Simulation summary

GdScO<sub>3</sub> [Pnma] by PBEsol ΔSCF, scaled to measurement => energy of Ce³⁺'s lowest 4f-5d absorption 3.55 eV, energy of Ce³⁺'s 5d-4f emission 2.97 eV